SevenNet-l3i5 (machine-learned potential) run on AgAuCu4Sn4 (Pm, #6) finished: V/N = 19.1 Å³/atom
DFT (PBE) run on zircon-type yttrium arsenate finished: static ε_r = 10.4
GW (G0W0@PBE) run on Al2InSb3 (P3m1, #156), +0.5% uniaxial strain along [1-100] finished: calculated minimum direct band gap = 0.926 eV
DFT (PBE) run on dicobalt boride (Co2B) (I4/mcm, #140) finished: density = 8.183 g/cm³, average nearest-neighbour interatomic distance = 2.127 Å, unit-cell parameter a = 4.950 Å, c lattice constant = 4.264 Å, average distance from the Co site to its 15 nearest neighbors = 2.463 Å; vs expt.: density = 8100 kg/m³, a = 4.997, c = 4.213 Å (tetragonal I4/mcm, 0 K)
DFT (PBEsol) run on HfN8Si5 (I-4, #82), +1.6% uniaxial strain along [001] finished: unit-cell parameter a = 6.636 Å, c lattice constant = 6.690 Å, density = 4.859 g/cm³, average nearest-neighbour interatomic distance = 1.761 Å, d_min(N–first shell) = 1.712 Å, longest center-to-vertex distance in the N coordination polyhedron = 1.810 Å
PBE+SOC run on marcasite-type ruthenium diarsenide (Pnnm, #58), +1.5% uniaxial strain along [010] finished: hole eff. mass (directional harmonic avg.) = 0.287 mₑ, E_strain = 3.866 meV/atom, stress along the uniaxial loading direction (positive for tension) = 4.761 GPa
DFT (PBE) run on ScSnSe2I (I-4m2), +1% uniaxial strain along [001] finished: unit-cell parameter a = 4.477 Å, c lattice constant = 17.12 Å, density = 4.341 g/cm³, average nearest-neighbour interatomic distance = 2.787 Å, d_min(Sc–first shell) = 2.611 Å, longest center-to-vertex distance in the Sc coordination polyhedron = 2.611 Å
DFT (PBEsol) run on ScInN2 (P3m1) finished: electron band mass = 0.20 mₑ